rMGGAC gives sodium metagallate (NaGaO2) (R-3m) a computed energy band gap of 1.88 eV.
mBEEF predicts that FeCo2Ga (Fm-3m) (+1.6% biaxial strain in the (001) plane) has a computed energy band gap of 0.00 eV. As measured, unstrained FeCo2Ga (Fm-3m) has a band gap of 0 eV (metallic, no gap).